DFT results

CuHfO₃ [No. 148] by DFT-PBEsol -> net moment 0.20 μB/atom
LaLuGeN2O2 [P3m1] by MS-PBEl -> hole mass (harmonic mean over directions) 1.701 m_e
Al₃In₂N₅ [No. 12] by hybrid DFT (HSE06) -> theoretical smallest direct gap 3.528 eV
SrNiF4 [Cmcm], on the lattice of SrHgF4 by SOGGA -> largest spin moment on one atom 1.729 μB
B₄Nb₃ [No. 71] by PET-OMat-S (machine-learned potential) -> volume 10.6 Å³/atom; vs measured: volume 10.97 Å³/atom (diffraction)
tetragonal zirconium oxide by MS1 -> volume 11.5 Å³/atom; vs measured: volume 11.13 Å³/atom (diffraction)
Mn₅Pt [No. 47] by SevenNet-l3i5 (machine-learned potential) -> volume 12.3 Å³/atom
tantalum digermanide [No. 139] by HISS -> bulk modulus 176 GPa
caesium nickel fluoride [No. 221] by DFT (r2SCAN) (remark: not the ground state) -> theoretical band gap 2.47 eV
CsHSe [No. 11] by hybrid DFT (HSE06) -> lattice constant a 5.009 Å, lattice constant b 5.672 Å, lattice constant c 7.570 Å, density 3.349 g/cm³, mean distance to the nearest neighbour 2.096 Å, β of the conventional cell 101.1 °
C₆H₄Br₂O₂S [No. 7], biaxial ε_∥ = +1%, (001) plane by HSE06+D3(BJ) -> theoretical band gap 4.07 eV
alpha-quartz silicon(IV) oxide [No. 154], under +3.6% shear between [112̄0] and [0001] by DD-RSH-CAM -> theoretical band gap 10.68 eV; vs measured: unstrained SiO2 (quartz, P3121): band gap 9.0 eV (approximate)
Co₄Si₅V [No. 156] by MACE-MPA-0 (machine-learned potential) -> bulk modulus 160 GPa
CdPb₄S₅ [No. 139], ε_[100] = -2%, uniaxial by evGW@r2SCAN -> theoretical smallest direct gap 1.286 eV
LiO₄RbW [No. 159] by PET-MAD-S 1.6 (machine-learned potential) -> volume 18.0 Å³/atom
CaCd₃O₄ [No. 65], ε_biax = +1% in the (001) plane, all other strains zero by hybrid DFT (HSE06) -> mean distance to the nearest neighbour 2.382 Å, shortest distance from Cd to its first shell of neighbours 2.383 Å, longest distance from Cd to its first shell of neighbours 2.390 Å
CsCl-type scandium monoantimonide by DFT (r2SCAN) -> volume 23.8 Å³/atom; vs measured: ScSb (Fm-3m): volume 25.14 Å³/atom (diffraction)
FeB-type manganese monoboride by DFT (LDA) (remark: doubtful: it includes the strain energy of another functional's geometry) -> energy of formation -0.12 eV/atom; vs measured: formation enthalpy -75.31 kJ/mol (298 K)
AsGa₅InP₅ [No. 156] by r2SCAN0 -> theoretical band gap 2.14 eV
MgPb3S2Se2 [R-3m] by B1WC -> theoretical band gap 0.74 eV
F₃HLi₄ [No. 221], ε_[111] = -0.75%, uniaxial by hybrid DFT (HSE06) -> volume 8.0 Å³/atom
Ir₄Pt₃ [No. 44] by PET-OMat-S (machine-learned potential) -> volume 15.0 Å³/atom
INiO₆Rb [No. 149] by PBEsol+U -> shear modulus (Hill average) 29.54 GPa, Young's modulus (Hill average) 75.91 GPa, elastic constant C11 166.2 GPa, elastic constant C12 63.94 GPa, elastic constant C13 21.25 GPa
Fe₂Se₉SnSr₃ [No. 164] by hybrid DFT (HSE06) -> net moment 0.52 μB/atom